Simulation summary

Within r2SCAN0, Cd3S2Se [R3m, rhombohedral] is found to have a computed band gap of 2.68 eV.
Within HSE, zinc-blende cadmium sulphide (shear strain of +0.75% between the [110] and [001] directions) is found to have a mean distance to the nearest neighbour of 2.547 Å, a shortest distance from Cd to its first shell of neighbours of 2.547 Å and a longest distance from Cd to its first shell of neighbours of 2.550 Å.
Within rVV10, C16H10HgN4S4 [C2, monoclinic] is found to have a volume of 12.3 Å³ per atom. When it is measured, the volume is 12.51 Å³/atom (105 K, diffraction).
CsNaLaRuO6 [F-43m, cubic] was studied in BLYP, where its density of states within about 0.2 eV of the Fermi level equals 0.526 states/eV per atom.
CsCl-type CuTi was studied in SevenNet-l3i5 (machine-learned potential), where its longitudinal speed of sound in a polycrystal equals 5.240 km/s, its transverse speed of sound in a polycrystal equals 2.260 km/s and its elastic Debye temperature equals 311.1 K. In the lab, Cu0.5Ti0.5 (alloy, amorphous) shows a Debye temperature of 326 K (calorimetric, melt-spun ribbon, from low-temperature T^3 term, pulse calorimetry).
ZnO (zinc oxide) [P3m1, trigonal] was studied in HSE, where its computed smallest direct gap equals 2.410 eV and its median energy of the optical transitions equals 10.11 eV. When ZnO (adamantine, P63mc) is measured, the band gap is 3.3 eV (300 K).
Within GGA-PBEsol, SnPb5S6 [P2/m, monoclinic] is found to have a computed band gap of 0.00 eV.
Within PET-MAD-S 1.6+D3(BJ) (machine-learned potential), K2AgF3 [P-3m1] is found to have an energy of formation of -2.36 eV per atom.
Within PBEsol+DMFT, W5Mo4Fe [P4/mmm] (on the lattice of Nb5Mo4Fe) is found to have a largest lasting moment of a d shell in the paramagnet of 1.790 μB and a largest instantaneous moment of a d shell of 2.264 μB.
LaY5Sb6 [C2/m, monoclinic] was studied in AM05, where its density of states within about 0.4 eV of the Fermi level equals 0.173 states/eV per atom.
Within GGA-PBEsol, RhCo6 [C2/m] (+1.5% biaxial strain in the (001) plane, other dimensions held) is found to have a net moment of 1.52 μB per atom.
SrSnS3 [Pm-3m] was studied in GGA-PBEsol, where its density of states within about 0.2 eV of the Fermi level equals 0.426 states/eV per atom.